Within HSEsol, the (11-20) facet of Zn<sub>2</sub>Ca<sub>2</sub>SiGe [P-6m2, no. 187] (t<sub>film</sub> = 8.4 Å) is found to have a calculated smallest direct gap of 0.681 eV. A freestanding sheet of ZrSeTe [P6<sub>3</sub>mc, no. 186] (layer count 2) was studied in HSE06+D3(BJ), where its calculated smallest direct gap equals 0.959 eV. Within HSE06, the (1 0 0) facet of LaBaS<sub>2</sub>F [P4/nmm, no. 129] (t<sub>film</sub> = 4.2 Å) is found to have a calculated smallest direct gap of 3.379 eV. When bulk PbSeO4 (P21/c) is measured, the band gap is 4.3 eV (powder, diffuse reflectance). The (0 0 1) facet of lead selenate [P2<sub>1</sub>/c, no. 14] (t<sub>film</sub> = 7.0 Å) was studied in HSE06, where its calculated smallest direct gap equals 4.964 eV. Within HSE06, a (110)-oriented slab of SnPb<sub>3</sub>Se<sub>4</sub> (around 12 Å thick, {100} surface in the parent cubic setting, substitutional Ge on the outermost Sn sites) is found to have a calculated smallest direct gap of 1.320 eV. The (11-20) facet of Zn<sub>2</sub>HgCd<sub>2</sub>Se<sub>5</sub> [R3m, no. 160] (t<sub>film</sub> = 4.2 Å) was studied in HISS, where its calculated smallest direct gap equals 3.030 eV. A sheet of Hf3Zr2S9Te [Cm] (2 layers) was studied in r2SCAN+rVV10, where its calculated smallest direct gap equals 0.395 eV. A freestanding sheet of boron monoselenide [Fmm2, no. 42] (layer count 2) was studied in evGW0@r2SCAN (remark: doubtful: the result may owe much to the strain of another method's geometry), where its calculated smallest direct gap equals 4.712 eV. Within LDA, the (11-20) facet of Zn<sub>2</sub>HgS<sub>3</sub> [R3m, no. 160] (t<sub>film</sub> = 7.8 Å) is found to have a calculated smallest direct gap of 1.628 eV. Within LDA, the (10-10) surface of Ga2AlAs3 [P31m] (6.0 Å film) is found to have a calculated smallest direct gap of 1.258 eV. Zn<sub>3</sub>BeS<sub>4</sub> [I-42m, no. 121] was studied in HSE06, where its calculated smallest direct gap equals 3.920 eV and its hole mass (harmonic mean over directions) equals 0.439 m_e. Within vdW-DF2, the (111) surface of Ba2OsH6 [Fm-3m] (4.6 Å film) (remark: doubtful: the pseudopotential, basis or grid may have caused an error) is found to have a calculated smallest direct gap of 1.969 eV. Measurements on bulk PdPS (Pbcn) find a band gap of 1.4 eV (single crystal, 300 to 450 K, thermal gap, twice the activation energy, resistivity vs temperature). Within HISS, a freestanding sheet of palladium phosphide sulfide [Pbcn, no. 60] (1-layer) is found to have a calculated smallest direct gap of 2.861 eV. platinum diselenide [R-3m, no. 166] was studied in HSE12s, where its calculated smallest direct gap equals 1.113 eV. As measured, GaTe (P63/mmc) has a smallest direct gap of 1.45 eV (film, optical transmission). Within HISS, a freestanding sheet of gallium telluride [R-3m, no. 166] (layer count 2) is found to have a calculated smallest direct gap of 2.225 eV. Within LDA, a (100)-oriented slab of ZnHgS<sub>2</sub> (thickness t ≈ 10 Å (ordered-cell indices)) is found to have a calculated smallest direct gap of 1.186 eV. Experiment gives bulk AgCl (Fm-3m) a smallest direct gap of 5.1 eV (roughly, at an unstated temperature, from the absorption edge). The (1 1 0) facet of silver chloride [P4<sub>2</sub>/mnm, no. 136] (t<sub>film</sub> = 22.5 Å) was studied in HSE06 (remark: doubtful: the cells may differ in a second way, such as a distortion that only some of them made, so their differences needn't come from the stated change), where its calculated smallest direct gap equals 2.438 eV. In the lab, AgAlS2 (I-42d) shows a band gap of 3.19 eV (single crystal, 300 K, thermoreflectance). Within LDA, silver aluminum sulfide [Pna2<sub>1</sub>, no. 33] is found to have a calculated smallest direct gap of 1.913 eV. The (1 0 0) facet of ZnMg<sub>2</sub>O<sub>3</sub> [Cmc2<sub>1</sub>, no. 36] (t<sub>film</sub> = 9.8 Å) was studied in HSEsol, where its calculated smallest direct gap equals 4.053 eV. Within HSE06, the (11-20) surface of CdZn2S2Te [P3m1] (8.1 Å film) is found to have a calculated smallest direct gap of 2.454 eV. Within HISS+SOC, NbHfAlO<sub>6</sub> [P4<sub>2</sub>nm, no. 102] is found to have a calculated smallest direct gap of 4.855 eV and a hole mass (harmonic mean over directions) of 1.776 m_e. BaPb2C2O6F2 [R-3m] was studied in HSE06, where its calculated smallest direct gap equals 5.439 eV. Within HISS+SOC, Be2HgZnSe4 (010) [No. 8] (9.7 Å thick layer) is found to have a calculated smallest direct gap of 2.915 eV. Within HISS, the (11-20) facet of HfSrP<sub>2</sub> [R3m, no. 160] (t<sub>film</sub> = 9.6 Å) is found to have a calculated smallest direct gap of 0.617 eV.